compound; space group; experiment; theory; volume per atom [Å³ per atom]
RbKBa6; P-6m2; -; PET-MAD-S 1.6 (machine-learned potential); 69
ordered Ba₁.₅Sr₁.₅PbS; P-4m2, No. 115; -; GGA-PBE; 41
ordered Al₀.₂₅In₀.₇₅As₀.₂₅Sb₀.₇₅; R3m, No. 160; -; GGA-PBEsol; 32
Cu₂Zn₃Ca; P6/mmm, No. 191; -; vdW-DF-cx; 16
Mg2HgZnSe4; Cm; -; GGA-PBEsol; 26
AgPAsI; Pmm2, No. 25; -; GGA-PBEsol; 23
VW2Si6; Immm; -; GGA-PBEsol; 13
ordered FeSe₀.₅Te₀.₅; P4/nmm, No. 129; -; PBE+D3(BJ); 19
ordered Hf₀.₇₅Zr₀.₂₅SnS₄; P2/m, No. 10; -; PET-MAD-S 1.6+D3(BJ) (machine-learned potential); 23
C15 Ni₂Hf; -; volume = 13.72 Å³/atom (diffraction); r²SCAN; 13
ordered Cd₀.₂₅Hg₀.₇₅Se₀.₂₅S₀.₂₅Te₀.₅; Cm, No. 8; -; r²SCAN; 31
ordered PbCd₀.₅Hg₁.₅SeTe₂; Cm, No. 8; -; PET-MAD-S 1.6 (machine-learned potential); 34
ordered ZnTe₀.₂₅Se₀.₅S₀.₂₅; P-42m, No. 111; -; SevenNet-l3i5 (machine-learned potential); 24
InGaSTe; Pmn21; -; PET-OMAD-S (machine-learned potential); 25
hexagonal FeSe; -; volume = 17.02 Å³/atom (diffraction); GGA-PBE; 16
Mn3Cu3Sn2; Amm2; -; GGA-PBE; 15
ordered Ti₀.₅Zr₀.₅N; P4/mmm, No. 123; -; PET-OMAD-S (machine-learned potential); 11
CuP₂; P2₁/c, No. 14; volume = 16.14 Å³/atom (diffraction); MACE-MPA-0 (machine-learned potential); 16
ordered In₀.₅Ga₀.₅Se₀.₅Te₀.₅; Cm, No. 8; -; PBE+D3(BJ); 29
PbMgSeTe; R3m, No. 160; -; GGA-PBE; 28
1T-TiTe2; P-3m1; volume = 26.76 Å³/atom (diffraction); r²SCAN+D3(BJ)-ATM; 27
SnNiCuAg; F-43m, No. 216; -; PET-OMat-S (machine-learned potential); 15
CSi₃; P-4m2, No. 115; -; PET-OMAD-S (machine-learned potential); 15
Ga₃In₃AsP₄Sb; Pm, No. 6; -; GGA-PBE; 26
cubic perovskite SrFeO3; Pm-3m; -; CHGNet 0.3.0 (machine-learned potential); 12
TaNb3; Fm-3m; -; GGA-PBE; 18
ordered Ge₁.₅Si₁.₅C; P3m1, No. 156; -; PET-OMat-S (machine-learned potential); 16
ordered CdS₀.₅Se₀.₅; R3m, No. 160; -; PET-OMAD-S+D3(BJ) (machine-learned potential); 26
tetragonal HfO₂; -; HfO2 (P21/c): volume = 11.53 Å³/atom (diffraction); LDA; 11
Al2GaB3N3As3; P-62m; -; PBE+D3(BJ); 15
In3P2Sb; I-4m2; -; GGA-PBEsol; 28
ordered CdSe₀.₃₇₅S₀.₁₂₅Te₀.₅; P3m1, No. 156; -; GGA-PBEsol; 31